Computed values

Formula  Symmetry  Case  Theory  Remark  Result  experimental value
triclinic Ba4Sn3PbS8  P1  -  PET-OMat-S (machine-learned potential)  -  modulus of rigidity (Hill average) 10.92 GPa; Young's modulus (Voigt–Reuss–Hill average) 28.28 GPa; highest phonon frequency at q = 0 for the cell used in the calculation 258.4 cm-1; BaSnS2–BaPbS2 mixing energy (P21/c endmembers as reference) 1.816 meV per atom; isotropic Poisson ratio (VRH) 0.294; polycrystalline P-wave velocity 2.875 km/s  -
hexagonal boron nitride  P-6m2  freestanding sheet, number of layers: 4  GLLB-SC  doubtful  electron band mass 0.55 m0  -
FeNi3ZnAl3  P4mm  -  PBE  -  atomic volume 12.0 A^3/atom  -
monoclinic Pb6SeS5  C2/m  (010)-oriented surface, 12.8 Å thick film  optB88-vdW  -  VBM depth below vacuum 4.70 eV  -
rhombohedral NiBrI  R3m  chlorine-for-bromine substitution, 1 of 8 replaced  PBE+D3(BJ)  doubtful  length of lattice vector c 18.24 Å  -
monoclinic MgIn2  C2/m  neutral magnesium vacancy, periodic cell with 27 atoms  r²SCAN+rVV10  -  density of states within about 0.4 eV of the Fermi energy 0.409 states/eV per atom  -
cubic Cs2YAgF6  Fm-3m  (110)-oriented surface, 10.0 Å thick film  rev-vdW-DF2  doubtful: it includes the strain energy of another functional's geometry  surface energy γ 0.38 J m-2  -
NaAlGe  P4/nmm  (100) surface, 10.4 Å film  r²SCAN  -  density of states within about 0.2 eV of the Fermi energy 0.149 states/eV per atom  -
In6AlGaP8  Pm  -  HSE06@PBE  -  computed band gap 1.53 eV  -
rhombohedral SrHfP2  R-3m  europium-for-strontium substitution, 1 of 7 replaced  r²SCAN  -  substitutional energy -0.41 eV  -
rhombohedral sodium niobate  R3c  (11-20)-oriented surface, 11.0 Å thick film  PBE0@PBE  -  CBM depth below vacuum 2.85 eV  -
tetragonal Ta2Ga3  P4/m  (100)-oriented surface, 9.5 Å thick film  PBEsol  -  work function Φ 4.01 eV  -
trigonal SrGaSiH  P3m1  (11-20)-oriented surface, 8.4 Å thick film  r²SCAN  -  VBM depth below vacuum 4.01 eV  -
Bi2OS2  P4/nmm  -  optB88-vdW  -  computed direct gap E_g,dir 0.914 eV  optical gap 0.99 eV (from a Tauc plot that assumes a direct transition, at an unstated temperature, by diffuse reflectance, on a powder)
monoclinic barium disulfide  C2/c  -  WC  doubtful  hole conductivity effective mass (directional harmonic mean) 1.379 m0  -
monoclinic Sc3InSi4O14  C2  -  r²SCAN  doubtful: it includes the strain energy of another functional's geometry  In2Si2O7–Sc2Si2O7 mixing energy (C2/m endmembers as reference) 2.174 meV per atom  -
monoclinic Ge2Sn3SiN8  Pm  -  HSEsol  -  computed largest energy gap near the Fermi level 2.320 eV; computed ε(lowest unoccupied) − ε(highest occupied) 2.320 eV  -
rhombohedral GeBiSbTe4  R3m  freestanding sheet, 1-layer-thick film  r²SCAN  doubtful  VBM depth below vacuum 5.34 eV  -
orthorhombic titanium orthosilicate  Cmmm  (010)-oriented surface, 15.6 Å thick film  PBE+U  -  CBM depth below vacuum 5.99 eV  -
monoclinic Nb4CN  P21/m  (010)-oriented surface, 4.7 Å thick film  r²SCAN  -  ⟨d_NN⟩ 2.073 Å; vertical distance between the film's topmost and bottommost nuclei 3.042 Å; shortest nearest-neighbor distance 1.976 Å  -
2H-germanium carbide  -  neutral hydrogen interstitial, in the germanium-rich limit, using a cell of 48 atoms  PBE+D3(BJ)  doubtful: it includes the strain energy of another functional's geometry  formation enthalpy 2.79 eV  -
tetragonal MgZn4S5  I-4  (100)-oriented surface, 17.1 Å thick film  r²SCAN+rVV10  -  VBM depth below vacuum 6.28 eV  -
tetragonal Hf4N3  I4/mmm  neutral nitrogen vacancy (site 2 of 2), in the hafnium-rich limit, using a cell of 35 atoms  PET-OMat-S (machine-learned potential)  -  formation enthalpy 0.11 eV  -
wurtzite aluminum nitride  -  neutral hydrogen interstitial, periodic cell with 48 atoms  HSE06@PBE  -  computed largest energy gap near the Fermi level 2.474 eV; computed ε(lowest unoccupied) − ε(highest occupied) 2.175 eV; total spin magnetic moment of the cell 1 Bohr magnetons; largest on-site spin moment 0.187 Bohr magnetons  undoped AlN (adamantine, P63mc): band gap 6.2 eV (300 K)
trigonal GeBi2Sb2Te7  P3m1  indium-for-antimony substitution (site 1 of 2), 1 of 6 replaced  AM05  doubtful: it includes the strain energy of another functional's geometry  substitutional energy -0.20 eV  -
hexagonal Ti6BGaSi  P-6  -  PBEsol  -  E_form -0.59 eV/atom  -
monoclinic ScGaO3  Cm  -  r²SCAN  -  lattice constant a 11.83 Å; b-axis lattice constant 3.093 Å; length of lattice vector c 6.410 Å  -
orthorhombic VCrAs2  Pmc21  -  r²SCAN  -  E_form -0.30 eV/atom  -
monoclinic Li3Ga2AlS6  C2/m  -  PBEsol  -  E_form -1.05 eV/atom  -
monoclinic HfTiN2  C2/m  (010)-oriented surface, 13.9 Å thick film  LDA  -  work function Φ 3.06 eV  -
orthorhombic TaAl  Cmmm  (010)-oriented surface, 10.5 Å thick film  PBE  -  work function Φ 4.09 eV  -
trigonal magnesium germanium nitride  P3m1  (11-20)-oriented surface, 9.6 Å thick film  HSE06  -  computed direct gap E_g,dir 1.973 eV  MgGeN2 (Pna21): band gap 4.28 eV (film, optical transmittance)